| compound | space group | case | method | remark | result | experimental value |
|---|---|---|---|---|---|---|
| trigonal AlGaInP$_{3}$ | P3m1, No. 156 | (11$\bar{2}$0) facet, film thickness 7.9 Å | LDA | - | conduction band minimum below the vacuum level 4.40 eV | - |
| monoclinic Al$_{2}$GaPAs$_{2}$ | Cm, No. 8 | Te-on-P substitution, 1 of 6 replaced | r²SCAN | - | a 13.25 Å; lattice parameter b 3.985 Å; unit-cell edge length c 5.622 Å; average distance from the impurity site to the 4 nearest atoms 2.675 Å; lattice volume change on a per-atom basis 1.809 % | - |
| LiAgF2 | I-42d | (110) surface, 7.3 Å film | HSE06@PBE | - | valence band maximum below the vacuum level 7.78 eV | - |
| orthorhombic MoNbSe$_{4}$ | Pmmn, No. 59 | - | LDA | doubtful | near-Fermi-level density of states (DOS, window half-width ≈ 0.4 eV) 0.496 states/eV per atom | - |
| rhombohedral ZnMgSe$_{2}$ | R3m, No. 160 | (11$\bar{2}$0) facet, film thickness 8.2 Å | PBE0@PBE | - | conduction band minimum below the vacuum level 3.06 eV | - |
| monoclinic Co$_{2}$GeSi | P2$_{1}$, No. 4 | (001) facet, film thickness 13.7 Å | GGA-PBEsol | doubtful: it includes the strain energy of another functional's geometry | surface formation energy 2.24 J/m2 | - |
| rhombohedral Zn$_{3}$Mg$_{2}$O$_{5}$ | R3m, No. 160 | - | rigid-ion Morse (force field) | - | elastic stiffness coefficient c$_{44}$ 29.89 GPa; VRH Poisson's ratio 0.385 | - |
| trigonal Al$_{2}$GaAs$_{3}$ | P3m1, No. 156 | neutral Al vacancy (site 1 of 2), 24-site supercell | r²SCAN | - | average displacement of first-nearest-neighbor atoms away from the defect site -0.085 Å; largest atomic shift in the host crystal 0.124 Å | - |
| rhombohedral CaBaF$_{4}$ | R$\bar{3}$m, No. 166 | - | GGA-PBE | - | mean atomic volume 16.9 Å^3/atom | - |
| GaIn2P2As | Cm | - | r²SCAN | - | crystal density 4.891 g/cm³; nearest-neighbor distance averaged over all atoms 2.488 Å; a 18.02 Å; lattice parameter b 4.112 Å; unit-cell edge length c 8.210 Å; ∠(a, c) of the conventional cell 103.2 degrees | - |
| BP | - | (110) film, about 11 Å thick, with As for the outermost P | r²SCAN+rVV10 | - | valence band maximum below the vacuum level 5.50 eV | - |
| monoclinic SnZrHfSe$_{6}$ | Cm, No. 8 | two-dimensional structure, 1 monolayer | PBE+D3(BJ) | - | nearest-neighbor distance averaged over all atoms 2.657 Å; thickness excluding van der Waals radii 3.422 Å; a 3.767 Å; lattice parameter b 19.73 Å | - |
| wurtzite aluminum nitride | - | (10$\bar{1}$0) facet, film thickness 10.8 Å | r²SCAN | doubtful: it includes the strain energy of another functional's geometry | surface formation energy 2.42 J/m2 | - |
| L10 PdCo | - | - | rSCAN | - | near-Fermi-level density of states (DOS, window half-width ≈ 0.4 eV) 0.889 states/eV per atom; near-E$_{F}$ spin polarization -72.74 %; largest on-site spin moment 2.120 μ_B; enthalpy of mixing ΔH$_{mix}$ with respect to pure Fm$\bar{3}$m palladium and Fm$\bar{3}$m cobalt 52.98 meV/atom | PdCo (alloy, Fm-3m): ordered moment = 2 μB (for Co, neutron diffuse scattering) |
| cubic NbO (niobium monoxide) | Pm$\bar{3}$m, No. 221 | neutral Nb vacancy, Nb-rich case, periodic cell with 24 atoms | r²SCAN | - | ΔE$_{f}$ 1.88 eV | - |
| Ga2AlAs3 | Cm | neutral As-on-Ga antisite, 30-atom cell, from the pure elements | GGA-PBE | doubtful | ΔE$_{f}$ 1.77 eV | - |
| Bi2Sb2SeTe5 | Pm | - | SevenNet-l3i5+D3(BJ) (machine-learned potential) | - | heat of formation -0.22 eV/atom | - |
| monoclinic Y$_{2}$Hf$_{2}$O$_{7}$ (yttrium hafnate) | C2/m, No. 12 | - | GGA-PBEsol | - | mean atomic volume 15.9 Å^3/atom | - |
| TiMo2WGe8 | Pm | - | PET-MAD-S 1.6 (machine-learned potential) | - | bulk modulus B$_{0}$ 145 GPa | - |
| Au | Fm-3m | (111) surface, 21.6 Å film | LDA | doubtful: it includes the strain energy of another functional's geometry | surface formation energy 1.26 J/m2 | Au (Fm-3m): mean surface energy = 1.41 J/m² (near melting point) |
| YInN2 | R-3m | neutral Y vacancy, 28-atom cell | WC | - | total magnetic moment per cell 3 μ_B; largest on-site spin moment 0.280 μ_B | - |
| orthorhombic Sn$_{2}$ZnMgO$_{6}$ | Pmc2$_{1}$, No. 26 | - | GGA-PBE | - | mean atomic volume 11.4 Å^3/atom | - |
| monoclinic Mo$_{2}$W$_{3}$ | C2/m, No. 12 | (110) facet, film thickness 12.6 Å | GGA-PBEsol | - | near-Fermi-level density of states (DOS, window half-width ≈ 0.2 eV) 0.715 states/eV per atom | - |
| triclinic Al$_{4}$Ga$_{2}$InScO$_{12}$ | P1, No. 1 | - | GGA-PBEsol | - | calculated bandgap 3.17 eV | - |
| tetragonal Ni$_{3}$Pd$_{3}$CoV | P$\bar{4}$m2, No. 115 | - | GGA-PBEsol | - | a 3.679 Å; unit-cell edge length c 7.313 Å; crystal density 10.16 g/cm³; nearest-neighbor distance averaged over all atoms 2.559 Å; average distance from Co to its 12 nearest neighbors 2.565 Å | - |
| NaYbS2 | R-3m | - | r²SCAN | - | a 3.894 Å; unit-cell edge length c 19.77 Å | a = 3.895, c = 19.831 Å (rhombohedral alpha-NaFeO2 delafossite, hexagonal setting, X-ray diffraction) |
| monoclinic WMoZn$_{6}$N$_{8}$ | Pm, No. 6 | - | r²SCAN | - | crystal density 6.674 g/cm³; nearest-neighbor distance averaged over all atoms 1.928 Å; a 5.311 Å; lattice parameter b 6.515 Å; unit-cell edge length c 5.639 Å; ∠(a, c) of the conventional cell 90.03 degrees | - |
| Al2B3N5 | R3m | - | LDA | - | calculated largest E$_{g}$ near the Fermi energy 2.615 eV; calculated E$_{LUMO}$ − E$_{HOMO}$ 2.615 eV | - |
| Ga3Al2As3Sb2 | I-4m2 | (100) surface, 8.4 Å film | LDA | - | valence band maximum below the vacuum level 4.88 eV | - |
| ZB indium arsenide | - | - | GGA-PBE | - | mean atomic volume 29.6 Å^3/atom | volume = 27.79 Å³/atom (diffraction) |
| 3R-TaS2 | R3m | sheet, 2 layers | WC | - | E$_{vac}$ − E$_{F}$ 6.01 eV | TaS2 (P63/mmc): work function = 5.6 eV |
| monoclinic InScN$_{2}$ | P2/m, No. 10 | Se-on-N substitution (site 4 of 4), doped with 16.7% selenium | r²SCAN | - | calculated largest E$_{g}$ near the Fermi energy 0.516 eV; calculated E$_{LUMO}$ − E$_{HOMO}$ 0.000 eV | - |